{"compound": "Fe6 Ge3 Li1 Si1", "space_group": "No. 160", "system": "-3.6% strain along [0001], no Poisson relaxation", "method": "GGA-PBE", "nearest-neighbor distance averaged over all atoms [Å]": 2.387, "minimum first-shell distance around Li [Å]": 2.356, "first-shell Li bond distance (max.) [Å]": 2.358}
{"compound": "Li2 Nb1 S7 Sr1 Ta1", "space_group": "No. 65", "method": "GGA-PBE", "formation energy per atom [eV/atom]": -1.2}
{"compound": "Al1 B2 N3", "space_group": "No. 36", "system": "at 16 gigapascals", "method": "r²SCAN", "unit-cell parameter a [Å]": 2.676, "unit-cell parameter b [Å]": 14.46, "cell parameter along the c axis [Å]": 4.267, "ρ_calc [g/cc]": 3.646, "nearest-neighbor distance averaged over all atoms [Å]": 1.589, "minimum first-shell distance around Al [Å]": 1.791}
{"compound": "Al1 O3 Sc1", "space_group": "No. 155", "method": "GGA-PBE", "electron effective mass m* [m0]": 1.85}
{"compound": "Si2 Th1", "space_group": "No. 139", "method": "GGA-PBEsol", "volume [Å³/atom]": 20, "experiment": "Si2 Th1 (P6/mmm): volume = 19.35 Å³/atom (diffraction)"}
{"compound": "Cs2TaNbO6", "space_group": "Pmm2", "method": "r²SCAN", "remark": "doubtful", "electron effective mass m* [m0]": 0.55}
{"compound": "Al9 Co2 Eu1", "space_group": "No. 191", "system": "at 5 gigapascals", "method": "GGA-PBE", "maximum spin magnetic moment on a single atom [Bohr magnetons]": 6.578}
{"compound": "O2 V1", "system": "free-standing 2D crystal", "method": "GGA-PBEsol", "electronic DOS in a window of about ±0.2 eV centered on the Fermi energy [states/eV per atom]": 0.555, "spin polarisation near the Fermi level [%]": -59.42, "maximum spin magnetic moment on a single atom [Bohr magnetons]": 0.519}